Calculated properties

| Formula | Symmetry | System | measured | Functional | Remark | Cell volume per atom [Å³ per atom] |
|---|---|---|---|---|---|---|
| YO₂ | C2/m | - | YO2 (P21/c): volume = 17.16 Å³/atom (diffraction) | GGA-PBEsol | - | 12.6 |
| TiNi₆P₄ | P6̄m2 | - | - | r²SCAN | - | 11.5 |
| LaScIn2O6 | R-3 | - | - | GGA-PBEsol | - | 15.0 |
| Zn6SSe4Te | P3m1 | - | - | r²SCAN | - | 23.2 |
| W2TiS5Te | Cm | - | - | r2SCAN+D3(BJ) | - | 19.9 |
| HfAu2 | I4/mmm | - | - | r²SCAN | - | 18.3 |
| CuCdVO₄ | Cmcm | - | volume = 12.72 Å³/atom (diffraction) | PET-MAD-S 1.6 (machine-learned potential) | - | 12.5 |
| Ta₃Ag₂Au | C2/m | - | - | r²SCAN | - | 17.3 |
| Ba₂Sr₂Ti₂Te₃Se₅ | P1 | - | - | PET-OMat-S (machine-learned potential) | - | 34.5 |
| Na₃HF₂ | P3̄m1 | - | - | SOGGA11 | - | 15.6 |
| Ir₂PbGe | P6̄m2 | - | - | HISS | - | 18.1 |
| La₄Ru₄Si₃Ge | I4mm | - | - | r²SCAN | - | 21.8 |
| Cs₂NaNbSe₄ | I4̄2m | - | - | LDA+SOC | - | 31.8 |
| Na₂HgTe₂ | I4/mmm | - | - | r2SCAN+D3(BJ) | - | 35.5 |
| ZrNb₂CN₂ | Imm2 | - | - | SOGGA | - | 11.1 |
| YScAg₄ | C2/m | +1.5% (010) biaxial strain | - | SevenNet-0 (machine-learned potential) | - | 20.7 |
| CsRb₄I₂Cl₃ | Immm | - | - | r²SCAN | - | 43.4 |
| Nb2CuCS2 | P3m1 | at 10 GPa | - | r²SCAN | - | 13.9 |
| Cs₂Ni₄Se₃S | Amm2 | - | - | SevenNet-l3i5 (machine-learned potential) | doubtful: it relaxed to a cell whose proportions differ from the given one's by over 8% | 23.5 |
| Ti₂Pt₂TlSb | I4̄2d | - | - | LDA | - | 19.4 |
| Ba2Bi2O5 | P4/mmm | - | - | r²SCAN | - | 18.1 |
| LaZn₅P | P4/mmm | - | - | optB88-vdW | - | 21.1 |
| CoPt3O6 | Cmmm | - | - | GGA-PBEsol | not the ground state | 11.0 |
| Ba₄ZnIn | P4/mmm | - | - | GGA-PBEsol | - | 42.5 |
| Sc3As2Bi | P-3m1 | - | - | GGA-PBEsol | - | 21.7 |
| Ca3BSbO3 | P63/mmc | - | - | r²SCAN | - | 18.2 |
| B₃AlP₃As | Amm2 | pressurized to 1.5 GPa | - | rSCAN | - | 14.2 |
| Cu₃O | P3̄1m | pressurized to 6 GPa | - | r²SCAN | - | 10.4 |
| Ta3NbW4 | Cmmm | - | - | GGA-PBEsol | - | 16.5 |
| NS₂ | Im3̄ | - | - | LDA | - | 17.9 |
| Ti₃S₃SeTe₂ | P31m | - | - | HSE06+D3(BJ) | - | 20.6 |
| Y₂AlN₃ | Immm | - | - | PET-OMat-S+D3(BJ) (machine-learned potential) | - | 12.5 |